| Formula | Symmetry | Case | Theory | Remark | Result | measured |
|---|---|---|---|---|---|---|
| Fe₂O₃ (iron sesquioxide) | R-3c, #167 | ε_biax = +1.6% in the (0001) plane | DFT-PBEsol | doubtful: the run may have ended in a false, metastable or unconverged electronic or spin state | density of states within about 0.2 eV of the Fermi level 0.814 states/eV per atom; spin polarisation near the Fermi level -98.02 %; largest spin moment on one atom 0.934 μB; energy relative to the unstrained cell 3.924 meV/atom; mean in-plane stress, positive in tension 5.175 GPa | unstrained Fe2O3 (α, corundum, R-3c): ordered moment 5 μB (for Fe) |
| TaPbSe2 | P-6m2 | -2% uniaxial strain along [11-20] | DFT-PBEsol | - | lowest optical phonon at the zone centre (negative if imaginary) 20.23 cm⁻¹ | - |
| In₄B₄As₃Sb₅ | Pmm2, #25 | - | DFT-PBEsol | - | energy of formation 0.35 eV per atom | - |
| GeTiO₄ | Cmmm, #65 | - | rSCAN | doubtful: it includes the strain energy of another functional's geometry | energy of formation -2.56 eV per atom | - |
| AlCl₃ (aluminum trichloride) | C2/m, #12 | ε_biax = +1% in the (001) plane | r²SCAN+rVV10 | - | calculated smallest direct gap 5.858 eV | - |
| RbNaBeF₄ | P6₃, #173 | - | DFT-r2SCAN | - | mean electron mass 0.62 electron masses | - |
| Pb₂ZrNbO₆ | P4/mmm, #123 | - | SevenNet-0 (machine-learned potential) | - | energy of formation -2.18 eV per atom | - |
| BaSrMg4As4 | P-3m1 | - | GLLB-SC | - | hole mass (harmonic mean over directions) 0.332 m_e | - |
| anatase-type ZrO2 | I41/amd | +2% biaxial strain in the (001) plane, other dimensions held | GW (G0W0 from PBE) | - | calculated smallest direct gap 5.654 eV | unstrained ZrO2 (monoclinic, P21/c): smallest direct gap 5.3 eV (electron energy loss spectroscopy) |
| ZnSe (zinc monoselenide) | - | biaxially strained by +3% in the (001) plane, cell otherwise fixed | DFT-r2SCAN | - | calculated smallest direct gap 1.585 eV | unstrained ZnSe (cubic, F-43m): band gap 2.8 eV |
| β-tritin tetranitride | P6₃/m, #176 | ε_biax = -1% in the (0001) plane | DFT-r2SCAN | - | strain normal to the (0001) plane 0.581 % | - |
| ZrPb₃S₈ | - | 2D sheet | PBE+rVV10L | - | ionization potential 6.62 eV | - |
| CaZnGeSb₂ | P-6m2, #187 | lattice fixed to that of CaZnGeAs₂ | r²SCAN+rVV10 | - | density of states within about 0.2 eV of the Fermi level 0.329 states/eV per atom | - |
| SnCO₄ | I-4, #82 | - | DFT-PBE | - | volume 13.1 Å³ per atom | - |
| Sn₂SSe₃ | P-3m1, #164 | ε_biax = +0.5% in the (0001) plane | GLLB-SC | - | calculated smallest direct gap 1.719 eV | - |
| GaAlSb₂ | R3m, #160 | ε_biax = +1% in the (0001) plane | DFT-PBEsol | - | volume 29.4 Å³ per atom | - |
| EuTa₂O₆ | P4/mmm, #123 | ε_biax = -1.6% in the (001) plane | DFT-PBE | - | net moment 0.75 μB per atom | - |
| ZrSn₂S₆ | - | 2D sheet | HSE06@PBE | - | ionization potential 7.25 eV | - |
| Mn₃AlC | Pm-3m, #221 | uniaxial [110] strain of -0.8% | MACE-MPA-0 (machine-learned potential) | - | energy relative to the unstrained cell 0.552 meV/atom; uniaxial stress, positive in tension -1.961 GPa | - |
| W₂Se₃S | - | 2D sheet, biaxial in-plane strain ε = +1% | r²SCAN+rVV10 | - | mean electron mass 0.32 electron masses | - |
| K₂ZrO₃ (potassium metazirconate) | Pnma, #62 | +4.5% shear, axes [001] and [010] | DFT-r2SCAN | - | mean distance to the nearest neighbour 2.219 Å; shortest distance from O to its first shell of neighbours 1.910 Å; longest distance from O to its first shell of neighbours 2.112 Å | - |
| KSn₄P₃O₁₂ | R3c, #161 | - | SevenNet-l3i5 (machine-learned potential) | doubtful: this method may have relaxed the cell to another structure than the given one | volume 18.5 Å³ per atom | volume 16.74 Å³/atom (293 K, diffraction) |
| SiGe | Cm, #8 | ε_biax = +0.8% in the (010) plane | Tersoff (force field) | without LO-TO splitting | top optical phonon 504 cm⁻¹ | Si0.5Ge0.5 (diamond-type random alloy, Fd-3m): highest zone-centre phonon 490 cm⁻¹ (film, 300 K, Raman scattering) |
| GeS2O6 | P21/c | - | MACE-MPA-0 (machine-learned potential) | - | energy of formation -1.39 eV per atom | - |